Calculated properties

RhAl4 in R-3m
functional: HSE
cell volume per atom: 15.6 Å³/atom

LuTaSe4 in P2/c
functional: GGA-PBEsol
cell volume per atom: 23.6 Å³/atom

SrRhGa in P4/nmm, (001) biaxial strain, ε = -1.5%
functional: OFR2
cell volume per atom: 23.1 Å³/atom

ZrTa in P4/nmm
functional: PET-OMAD-S (machine-learned potential)
cell volume per atom: 19.8 Å³/atom

Sc2GaP in Cmcm, (001) biaxial strain, ε = -1%
functional: MACE-MPA-0 (machine-learned potential)
cell volume per atom: 19.4 Å³/atom

Zr2HfS2Se4 in P3m1
functional: rVV10
cell volume per atom: 24.9 Å³/atom

NbCo2Ti in Fm-3m
functional: GGA-PBEsol
cell volume per atom: 13.4 Å³/atom

Ti3Ru in Immm
functional: SCAN
cell volume per atom: 15.5 Å³/atom

MnSn2 in Pnnm
functional: HSE
remark: not the ground state; doubtful: it relaxed to a cell whose proportions differ from the given one's by over 8%
cell volume per atom: 24.5 Å³/atom
experiment: MnSn2 (I4/mcm): volume 19.94 Å³/atom (157 K, diffraction)

Ba2GeSe4 in Ama2
functional: GGA-PBEsol
cell volume per atom: 31.3 Å³/atom
experiment: Ba2GeSe4 (P21/m): volume 30.72 Å³/atom (diffraction)

MgCd2S3 in P-3m1, (0001) biaxial strain, ε = +4.5%
functional: r2SCAN+D3(BJ)
cell volume per atom: 20.1 Å³/atom

CdHg5Te6 in P3m1, -0.8% axial strain in the [0001] direction
functional: CHGNet 0.3.0 (machine-learned potential)
cell volume per atom: 36.8 Å³/atom